Calculated properties

Formula, Symmetry, System, Method, Remark, Result, experimental value
PtSrGe3, I4mm, +2.4% uniaxial strain along [001], r²SCAN, -, wavenumber of the lowest-lying optical phonon at the Brillouin zone centre (negative if imaginary) 92.06 cm-1, -
SnGe2O6, P-31m, -, SevenNet-l3i5 (machine-learned potential), without LO-TO splitting, highest-frequency Γ mode without LO–TO splitting 697 cm-1, -
ZrTiC2, R-3m, -, r²SCAN, -, "wavenumber of the lowest-lying optical phonon at the Brillouin zone centre (negative if imaginary) 211.9 cm-1; ρab (phonon-limited, 300 K) 17.24 μΩ cm; phonon contribution to the c-axis resistivity at 300 K 15.13 μΩ cm; λ 0.225; electron MFP at 300 K 18.38 nm", -
CoSi, Pnma, "+2.4% biaxial strain in the (001) plane, other dimensions held", GFN1-xTB (tight binding), doubtful: it relaxed to a cell whose proportions differ from the given one's by over 8%, wavenumber of the lowest-lying optical phonon at the Brillouin zone centre (negative if imaginary) 107.0 cm-1, -
SiC, P-6m2, "+1% uniaxial strain along [11-20], other dimensions held", DFT-LDA, -, "E_strain 2.189 meV/atom; uniaxial stress (+ tensile, − compressive) 5.376 GPa", -
D022 Ni3Nb, -, -1% uniaxial strain along [001], HSE, -, "density of states N(E) averaged over approximately EF ± 0.2 eV 0.278 states/eV per atom; average vF 5.976 10⁵ m/s; E_strain 0.891 meV/atom; uniaxial stress (+ tensile, − compressive) -2.356 GPa", -
CrTiAg2S4, P2/m, -, HSE, doubtful, max. atomic spin moment ms 2.960 μB, -
SrInClBr2, P21/m, -2.4% biaxial strain in the (001) plane, GGA-PBEsol, -, wavenumber of the lowest-lying optical phonon at the Brillouin zone centre (negative if imaginary) 25.05 cm-1; direction-averaged optical dielectric constant 4.190; orientationally averaged refractive index in the long-wavelength limit 2.047, -
NbLiO2, P63/mmc, -1% biaxial strain in the (10-10) plane, GGA-PBEsol, without LO-TO splitting, highest-frequency Γ mode without LO–TO splitting 713 cm-1, -
chalcopyrite ZnSiP2, -, -, SevenNet-l3i5 (machine-learned potential), -, volume per atom 19.4 A^3/atom, -
Ba3SrTaNbO9, P3m1, -, HSE, -, ΔHf -3.04 eV per atom, -
Ba2Cu3S5, Cmmm, -, r²SCAN, -, volume per atom 24.0 A^3/atom, -
CdCaO2, R-3m, -, PET-OMAD-S (machine-learned potential), -, bulk elastic modulus 122 GPa, -
PtAgCu2, P2/m, -, GGA-PBEsol, -, room-temperature resistivity 3.7 μΩ cm, -
TeAsBr, P3m1, -, DFT-LDA, -, me* 0.21 m_0, -
Sr4Sb2O, I4mm, +2% uniaxial strain along [001], MN12-SX, -, calculated E_gap 1.68 eV, -
Ga3Cd, P4/mmm, -, TM, -, ΔHf 0.04 eV per atom, -
Cu3InY2O6, C2/m, at 12 GPa, GGA-PBEsol, -, static dielectric constant ε0 10.3, -
Al8CuTiW2, P312, -, r2SCAN+rVV10, -, density of states N(E) averaged over approximately EF ± 0.4 eV 0.510 states/eV per atom, -
TaNbMo6, P4/mmm, -, HSE, -, volume per atom 15.9 A^3/atom, -
Cs2SiH6, Fm-3m, -, rSCAN, -, me* 0.43 m_0, -
PtSiS3, C2/m, -, r2SCANh, -, calculated E_gap 2.52 eV, -
In3NAs2, P3m1, "+2% biaxial strain in the (10-10) plane, other dimensions held", PET-MAD-S 1.6 (machine-learned potential), without LO-TO splitting, highest-frequency Γ mode without LO–TO splitting 487 cm-1, -
In6N3S2O, C2/m, -, HSE12s+SOC, -, density of states N(E) averaged over approximately EF ± 0.4 eV 0.221 states/eV per atom, -
Pt3TiS6Te2, P3m1, -, DFT-LDA, -, net spin moment 0.00 Bohr magnetons per atom, -
InGeSb, P63mc, on the lattice of InSnSb, PET-MAD-S 1.6 (machine-learned potential), without LO-TO splitting, highest-frequency Γ mode without LO–TO splitting 162 cm-1, -
GaAl3N4, R-3m, "-3% biaxial strain in the (0001) plane, other dimensions held", MN15, -, calculated lowest direct bandgap 8.052 eV, "Al0.75Ga0.25N (alloy, wurtzite, P63mc): band gap 5.25 eV (film, 300 K, deep-UV photoluminescence)"
Au3Sn, Pmmn, -, GGA-PBEsol, without LO-TO splitting, highest-frequency Γ mode without LO–TO splitting 136 cm-1, -
Zn3MgSTe3, Pm, -, GGA-PBEsol, -, ΔHf -0.56 eV per atom, -
AlPt2Ti3, P4/mmm, -, r2SCAN+SOC, -, volume per atom 15.5 A^3/atom, -
Mg2SSe, R-3m, at 2.5 GPa, r²SCAN, -, volume per atom 18.3 A^3/atom, -
V2Nb4CN5, P3m1, -, PET-OMAD-S (machine-learned potential), -, elastic tensor component C44 147.7 GPa; Poisson's ratio (Hill) 0.269; polycrystalline longitudinal sound velocity 8.204 km/s; vt (polycrystal) 4.612 km/s; θD from the mean sound velocity 712.6 K, -